DFT results

| compound | space group | case | method | remark | result | experiment |
|---|---|---|---|---|---|---|
| In2ScTi5Ag4 | I4/mmm | - | HISS | - | density of electronic states g(E) within roughly 0.4 eV on either side of the Fermi level 0.442 states/eV per atom; spin polarization around the Fermi energy 3.29 %; maximum local spin moment 1.631 Bohr magnetons | - |
| SrIrZn2 | R3m | -4.5% (0001) biaxial strain, out-of-plane dimension fixed | HSE | - | theoretical energy band gap 0.00 eV | - |
| LaAuAs | P3m1 | - | SevenNet-0 (machine-learned potential) | doubtful | enthalpy of formation -1.11 eV/atom | - |
| NaGaGeS4 | I-4 | - | PET-OMAD-S (machine-learned potential) | - | V/N 23.9 Å³/atom | - |
| TaNi6Cd | P4/mmm | - | GGA-PBEsol | - | wavenumber of the lowest-lying optical phonon at the Brillouin zone centre (negative if imaginary) 112.1 cm⁻¹; phonon-limited basal-plane resistivity at 300 K 14.11 μΩ-cm; ρc (phonon-limited, 300 K) 33.26 μΩ-cm; λep 0.122; electronic mean free path at T = 300 K 11.80 nm | - |
| NaGdSe2 | R-3m | -2.4% biaxial strain in the (0001) plane, other dimensions held | mTASK | - | maximum local spin moment 6.802 Bohr magnetons | - |
| VCo3Al2 | P4/mmm | - | HISS | - | magnetic moment per atom 0.59 μ_B/atom | - |
| Co3Si | P6_3/mmc | -1.2% strain applied along the [0001] axis | MS-B86bl | - | density of electronic states g(E) within roughly 0.2 eV on either side of the Fermi level 0.803 states/eV per atom; strain energy per atom 2.221 meV/atom; longitudinal stress in uniaxial tension (+) or compression (−) -5.783 GPa | - |
| InGa2BN4 | R3m | - | LDA | - | V/N 10.8 Å³/atom | - |
| K3RbMg4Bi4 | I4mm | - | GGA-PBEsol | doubtful | orientationally averaged effective hole mass (harmonic average) 0.433 m_0 | - |
| Ti4AsInN2 | P-6m2 | in the Ti4AuInN2 lattice | r²SCAN | - | phonon-limited basal-plane resistivity at 300 K 79.98 μΩ-cm; ρc (phonon-limited, 300 K) 62.73 μΩ-cm; λep 0.502; electronic mean free path at T = 300 K 3.617 nm | - |
| Sc6Sn2O | Fm-3m | - | r²SCAN | - | cell parameter a 8.963 Å; crystallographic density Dx 4.826 g/cm^3; mean nearest-neighbour (NN) spacing 2.437 Å | - |
| ordered InAs0.8Sb0.2 | I-4m2 | +1.6% strain applied along the [001] axis | GGA-PBEsol | without LO-TO splitting | highest Γ-point phonon frequency 217 cm⁻¹ | - |
| chalcopyrite magnesium silicon diphosphide | - | -1% strain applied along the [110] axis | GGA-PBEsol | doubtful | one-third of the trace of the high-frequency dielectric tensor 8.872; n∞ (orientational average) 2.979 | unstrained MgSiP2 (I-42d): electronic permittivity = 7.622 (single crystal, along c, ellipsometry) |
| CaZr2SO8 | Cmmm | - | LDA | doubtful: it includes the strain energy of another functional's geometry | enthalpy of formation -2.78 eV/atom | - |
| La4Ti3O12 | R-3 | (0001) in-plane biaxial strain of +0.75% | GGA-PBEsol | - | V/N 12.2 Å³/atom | unstrained La4Ti3O12 (R-3): volume = 12.33 Å³/atom (diffraction) |
| Ag2CuTaTe4 | P-42m | - | r²SCAN | - | theoretical energy band gap 1.36 eV | - |
| Sn4PbTe5 | I4 | - | MVS | - | CBM effective mass 0.17 m_0 | - |
| Ta6C5 | C2/m | - | HSE | without LO-TO splitting | highest Γ-point phonon frequency 744 cm⁻¹ | - |
| CuAg3 | P-6m2 | - | LDA | - | wavenumber of the lowest-lying optical phonon at the Brillouin zone centre (negative if imaginary) 59.86 cm⁻¹ | - |
| Cs2GeCl2I2 | I4/mmm | - | HSE | - | theoretical energy band gap 2.29 eV | - |
| Ag2Zn | I4/mmm | +2.4% biaxial strain in the (100) plane | WC | - | density of electronic states g(E) within roughly 0.2 eV on either side of the Fermi level 0.285 states/eV per atom; average Fermi velocity 11.57 10⁵ m/s | - |
| Cd4MgSe2Te3 | R3m | - | GGA-PBEsol | - | V/N 31.4 Å³/atom | - |
| monoclinic aluminium niobate | C2/m | (001) in-plane biaxial strain of +2% | GGA-PBEsol | - | static dielectric constant κ 15.3 | unstrained AlNbO4 (C2/m): static permittivity = 12 (ceramic, microwave frequency) |
| Zn2HfO4 | C2/m | (010) in-plane biaxial strain of +0.5% | r²SCAN | - | wavenumber of the lowest-lying optical phonon at the Brillouin zone centre (negative if imaginary) 84.45 cm⁻¹ | - |
| Sc2Cl2I3Br | P1 | - | PBE0-1/3 | - | theoretical energy band gap 4.65 eV | - |
| Ta2GeSi3 | Amm2 | - | r²SCAN | - | λep 0.294; electronic mean free path at T = 300 K 13.57 nm | - |
| Zr2NbN3 | Immm | - | SOGGA | - | enthalpy of formation -1.72 eV/atom | - |
| Zn3RhGa2 | Immm | - | MACE-MPA-0 (machine-learned potential) | - | enthalpy of formation -0.19 eV/atom | - |
| AuNiSn | P4/nmm | in the CuNiSn lattice | GGA-PBEsol | - | density of electronic states g(E) within roughly 0.2 eV on either side of the Fermi level 0.544 states/eV per atom; free-carrier plasma energy averaged over all directions 6.910 eV; ab-plane unscreened plasma frequency 6.825 eV; intraband plasma energy for polarisation parallel to the c axis 7.077 eV; directionally averaged resistivity–mean free path product 7.901 10⁻¹⁶ Ω m²; bulk resistivity × MFP, basal plane 7.655 10⁻¹⁶ Ω m² | - |
| In3GaPSb3 | Pm | +3% shear strain between [001] and [010] | GGA-PBEsol | - | strain energy per atom 2.153 meV/atom; shear stress σs 0.759 GPa | - |
| SrAc2S2H4 | I4/mmm | - | GGA-PBEsol | - | orientationally averaged effective hole mass (harmonic average) 0.409 m_0; shear modulus (VRH average) 40.21 GPa; VRH-averaged elastic modulus E 99.15 GPa; second-order elastic constant C11 133.5 GPa; second-order elastic constant C12 46.84 GPa | - |